Computed values

Task: estimate the r²SCAN result for orthorhombic lithium metasilicate (Cmc2_1, No. 36).
Answer: hole mass (harmonic mean over directions) 2.399 m_e

Task: estimate the GGA-PBEsol result for monoclinic GeHf2N4 (P2_1/m, No. 11).
Answer: mean electron mass 0.41 m_e

Task: estimate the DFT-LDA result for a sheet of GeSb2S4 (remark: doubtful).
Answer: ionization energy 5.06 eV

Q: What does HSEsol give for orthorhombic NbMoO5 (Amm2, No. 38) (at 4 GPa)?
A: The calculated band gap is 0.00 eV.

Q: What does GGA-PBE give for LaAgOS (I-4m2) (on the lattice of YAgOS)?
A: The mean distance to the nearest neighbour is 2.507 Å and the mean distance from the La site to its first shell of neighbours is 2.619 Å.

Q: What does DFT-LDA give for hexagonal zinc silicon nitride (P-6m2, No. 187) (at 3 GPa)?
A: The calculated band gap is 0.00 eV.

Task: estimate the PET-MAD-S 1.6 (machine-learned potential) result for orthorhombic Ta3Mo5 (Pmmm, No. 47).
Answer: volume 16.5 Å³/atom

Experiment gives unstrained CdSe (zincblende, F-43m) a zone-centre TO phonon of 169 cm⁻¹ (300 K).
Task: estimate the PET-OMat-S (machine-learned potential) result for zinc-blende CdSe (F-43m) (-1.5% uniaxial strain along [001]) (remark: without LO-TO splitting).
Answer: top optical phonon 156 cm-1

Q: What does PBEsol+D3(BJ) give for a 2D slab of ordered InTe0.25Se0.25S0.5?
A: The mean electron mass is 0.20 m_e.

Task: estimate the Stillinger-Weber (force field) result for rhombohedral ordered Hg0.5Zn0.5Se (R3m, No. 160) (-1% biaxial strain in the (0001) plane).
Answer: energy relative to the unstrained cell 1.787 meV/atom and mean in-plane stress, positive in tension -1.136 GPa

Q: What does GGA-PBE give for rhombohedral AgCuBr2 (R3m, No. 160) (+2.25% uniaxial strain along [0001])?
A: The mean electron mass is 0.14 m_e.

Q: What does GGA-PBE give for tetragonal CoPtAl2 (P4/mmm, No. 123) (+1% biaxial strain in the (001) plane)?
A: The volume is 13.4 Å³/atom.

Task: estimate the PBE+D3(BJ) result for trigonal NbMoS3Se (P3m1, No. 156).
Answer: density of states within about 0.2 eV of the Fermi level 0.453 states/eV per atom, Drude plasma energy (mean over directions) 2.250 eV, Drude plasma energy (in the basal plane) 2.701 eV, Drude plasma energy (along c) 0.768 eV, resistivity times mean free path, ρλ (mean over directions) 27.25 10⁻¹⁶ Ω m² and resistivity times mean free path, ρλ (in the basal plane) 19.39 10⁻¹⁶ Ω m²

Task: estimate the GFN1-xTB (tight binding) result for orthorhombic PbSi2N4 (Imma, No. 74).
Answer: calculated smallest direct gap 0.585 eV

Q: What does r²SCAN give for tetragonal ordered Ba0.5Ca0.5SnO3 (P4/mmm, No. 123)?
A: The energy of formation is -2.40 eV/atom.

Q: What does PBE+D3(BJ) give for trigonal LiTi3Se6 (P-3m1, No. 164) (+1.2% biaxial strain in the (0001) plane)?
A: The volume is 19.7 Å³/atom.

Experimentally, InSb0.5As0.5 (alloy, zinc blende, F-43m) has a band gap of 0.11 eV (film, 5 K, magneto-infrared transmission).
Q: What does r²SCAN give for tetragonal ordered InSb0.5As0.5 (P-4m2, No. 115) (+1% biaxial strain in the (001) plane)?
A: The calculated band gap is 0.00 eV.

Measurements on ZnO (P63mc) find a volume of 11.90 Å³/atom (293 K, diffraction).
Q: What does SevenNet-0+D3(BJ) (machine-learned potential) give for tetragonal zinc oxide (P4_2/mnm, No. 136)?
A: The volume is 12.7 Å³/atom.

Task: estimate the PBE+rVV10L result for SnSrNb2O6 (P4/mmm) (remark: doubtful: it includes the strain energy of another functional's geometry).
Answer: energy of formation -2.47 eV/atom

Task: estimate the RPBE result for cubic Mn3AlC (Pm-3m, No. 221) (at 10 GPa).
Answer: calculated band gap 0.00 eV

Task: estimate the r²SCAN result for monoclinic ordered Mg0.25Cd0.75S0.5Se0.5 (Cm, No. 8) (-2% biaxial strain in the (001) plane).
Answer: calculated smallest direct gap 1.523 eV

Q: What does GGA-PBEsol give for Fe2PtCo (Pmmm)?
A: The density is 12.46 g/cm³, the mean distance to the nearest neighbour is 2.500 Å, the lattice constant a is 2.642 Å, the lattice constant b is 3.515 Å, the lattice constant c is 5.249 Å and the mean distance from the Co site to its 12 nearest neighbours is 2.554 Å.

Q: What does DFT-LDA give for tetragonal AlV (P4/mmm, No. 123)?
A: The volume is 13.5 Å³/atom.

Task: estimate the DFT-LDA result for trigonal ordered Sn0.375Ge0.375Si0.25 (P3m1, No. 156) (remark: doubtful).
Answer: shear modulus (Hill average) 36.22 GPa, Young's modulus (Hill average) 90.33 GPa, elastic constant C11 103.6 GPa, elastic constant C12 39.63 GPa, elastic constant C13 26.48 GPa and elastic constant C33 145.2 GPa